{"formula": "6R-TaS2", "sg": "R3m", "case": "I substituting for S (site 1 of 4), 25% I", "xc": "LDA", "near-Fermi-level density of states (DOS, window half-width ≈ 0.4 eV) [states/eV per atom]": 0.562}
{"formula": "(110) Sn4AuPd2 surface", "sg": "C2/m, No. 12", "case": "slab thickness = 11.2 Å", "xc": "SG4", "remark": "doubtful: it includes the strain energy of another functional's geometry", "specific surface energy [J m⁻²]": 0.8}
{"formula": "Ni5Ir3", "sg": "Cmmm, No. 65", "case": "neutral vacant Ir site (VIr) (next to 2 Ir and 10 Ni), 32 atoms per supercell", "xc": "MS0", "near-Fermi-level density of states (DOS, window half-width ≈ 0.4 eV) [states/eV per atom]": 1.315}
{"formula": "(100) La2OSe2 surface", "sg": "Cmc21, No. 36", "case": "slab thickness = 6.2 Å", "xc": "HISS+SOC", "theoretical minimum vertical band gap [eV]": 2.729}
{"formula": "(010) GeSiC surface", "sg": "Cm, No. 8", "case": "slab thickness = 8.3 Å", "xc": "PBEsol", "specific surface energy [J m⁻²]": 1.2}
{"formula": "Tl6SBr4", "sg": "P4/mnc, No. 128", "xc": "r2SCANh", "theoretical widest gap in the density of states around EF [eV]": 2.488, "theoretical HOMO-LUMO gap [eV]": 2.488}
{"formula": "KBO2", "sg": "R-3c", "case": "Sn substituting for B, 1 in 12", "xc": "PBEsol+D3(BJ)", "remark": "doubtful: it includes the strain energy of another functional's geometry", "substitution energy E_sub [eV]": 5.2}
{"formula": "(100) NiCrSrP2 surface", "sg": "I-4m2, No. 119", "case": "slab thickness = 3.8 Å", "xc": "PBEsol", "near-Fermi-level density of states (DOS, window half-width ≈ 0.2 eV) [states/eV per atom]": 0.545, "spin polarization around the Fermi energy [%]": 49.44, "maximum spin magnetic moment on a single atom [Bohr magnetons]": 2.190}
{"formula": "copper aluminium ditelluride (CuAlTe2)", "sg": "I-42d, No. 122", "case": "Al-site Mo (MoAl), 1 of 8 replaced", "xc": "optB88-vdW", "theoretical HOMO-LUMO gap [eV]": 0.000}
{"formula": "AlInPSb", "sg": "P21/m, No. 11", "xc": "PBEsol", "lowest optical-branch frequency at the BZ center (negative for an imaginary mode) [cm⁻¹]": 20.45}
{"formula": "(10-11) Zn6Mg6Ca surface", "sg": "P6/mmm, No. 191", "case": "slab thickness = 8.4 Å", "xc": "r²SCAN", "electron work function [eV]": 3.9}
{"formula": "ZnIr2Zr", "sg": "Fm-3m, No. 225", "xc": "HSE12+SOC", "near-Fermi-level density of states (DOS, window half-width ≈ 0.2 eV) [states/eV per atom]": 0.045}
{"formula": "CuCsS", "sg": "Cmcm, No. 63", "case": "neutral S antisite on the Cu site (SCu), 36 atoms per supercell", "xc": "PBEsol", "remark": "doubtful", "net magnetic moment of the simulation cell (spin only) [Bohr magnetons]": 0.125, "maximum spin magnetic moment on a single atom [Bohr magnetons]": 0.017}
{"formula": "Ni3V2O8", "sg": "Cmce", "case": "Li substituting for V, 1 in 4", "xc": "r2SCAN+rVV10", "substitution energy E_sub [eV]": 7.3}
{"formula": "(100) AgAuZr2 surface", "sg": "I4/mmm, No. 139", "case": "slab thickness = 8.5 Å", "xc": "HSE06", "remark": "doubtful", "near-Fermi-level density of states (DOS, window half-width ≈ 0.2 eV) [states/eV per atom]": 0.942}
{"formula": "(100) CoTiGe2 surface", "sg": "P4/nmm, No. 129", "case": "slab thickness = 5.5 Å", "xc": "PET-OMat-S (machine-learned potential)", "specific surface energy [J m⁻²]": 1.7}
{"formula": "NiNbTaSi2", "sg": "Cm, No. 8", "xc": "MACE-MPA-0 (machine-learned potential)", "mean atomic volume [Å³/atom]": 14}
{"formula": "(010) ordered Sc0.5In0.5N surface", "sg": "Pmc21, No. 26", "case": "slab thickness = 6.1 Å", "xc": "HSE06", "avg. NN distance rNN [Å]": 2.042, "film thickness t from the outermost nuclear positions [Å]": 3.914, "closest atom–atom distance [Å]": 2.025}
{"formula": "InSn", "sg": "P-6m2", "xc": "PBEsol", "near-Fermi-level density of states (DOS, window half-width ≈ 0.2 eV) [states/eV per atom]": 0.487, "mean carrier speed at the Fermi energy [10⁵ m/s]": 12.55}
{"formula": "(010) HgCd2Te3 surface", "sg": "Imm2, No. 44", "case": "slab thickness = 13.8 Å", "xc": "HSE06", "theoretical band-gap energy [eV]": 1.5}
{"formula": "Al3VZr2", "sg": "R-3m, No. 166", "case": "neutral Al antisite on the Zr site (Al_Zr), 24-atom host supercell, chemical potentials taken from the elemental phases", "xc": "HSE06", "remark": "doubtful: it includes the strain energy of another functional's geometry", "formation energy [eV]": 0.7}
{"formula": "Hf7CrZn4N4", "sg": "Cm", "xc": "r²SCAN", "density ρ [g/cm^3]": 11.20, "avg. NN distance rNN [Å]": 2.341, "a-axis lattice constant [Å]": 27.71, "cell parameter along the b axis [Å]": 3.194, "lattice parameter c [Å]": 5.530, "lattice angle β of the conventional cell [degrees]": 101.2}
{"formula": "(100) Cs2TeCl4Br2 surface", "sg": "I4/mmm, No. 139", "case": "slab thickness = 11.3 Å", "xc": "r²SCAN", "specific surface energy [J m⁻²]": 0.1}
{"formula": "(110) Ni2ZrSc surface", "sg": "Fm-3m, No. 225", "case": "slab thickness = 11.1 Å", "xc": "optB86b-vdW", "near-Fermi-level density of states (DOS, window half-width ≈ 0.2 eV) [states/eV per atom]": 0.897}
{"formula": "Ga2NiRh4Y", "sg": "P4/mmm, No. 123", "case": "neutral Ga antisite on the Y site (GaY), 32-atom host supercell, chemical potentials taken from the elemental phases", "xc": "PET-OMat-S (machine-learned potential)", "formation energy [eV]": 0.7}
{"formula": "CdZn2STe2", "sg": "C222", "case": "neutral Cd-on-Zn antisite, 24-atom cell", "xc": "r²SCAN", "avg. 1NN radial relaxation around the defect (+ outward, − inward) [Å]": 0.143, "largest displacement of a host atom [Å]": 0.154}
{"formula": "(100) lutetium cobalt oxide perovskite surface", "case": "slab thickness = 8.1 Å", "xc": "r²SCAN", "avg. NN distance rNN [Å]": 1.933, "film thickness t from the outermost nuclear positions [Å]": 7.258, "closest atom–atom distance [Å]": 1.828}
{"formula": "YScSb", "sg": "P4/nmm", "case": "(100) surface, 10.7 Å film", "xc": "HSE06", "electron work function [eV]": 3.6}
{"formula": "NiV2Se4", "case": "(010) film, about 8 Å thick", "xc": "r²SCAN", "theoretical band-gap energy [eV]": 0.0}
{"formula": "Ga2Zn2Au5", "sg": "C2/m, No. 12", "xc": "HSEsol", "near-Fermi-level density of states (DOS, window half-width ≈ 0.2 eV) [states/eV per atom]": 0.232}
{"formula": "Cd2CaCs2Te4", "sg": "C2/m, No. 12", "case": "neutral Ca antisite on the Cd site (CaCd), 36-atom host supercell, chemical potentials taken from the elemental phases", "xc": "r2SCAN+D3(BJ)-ATM", "remark": "doubtful: it includes the strain energy of another functional's geometry", "formation energy [eV]": -2.1}
{"formula": "manganese(II) pyrovanadate (Mn2V2O7)", "sg": "P-1, No. 2", "xc": "PBEsol", "maximum spin magnetic moment on a single atom [Bohr magnetons]": 3.871, "measured": "Mn2V2O7 (alpha, triclinic, P-1): ordered moment 5.19 μB (single crystal, for Mn, 4 K, single-crystal neutron diffraction refinement)"}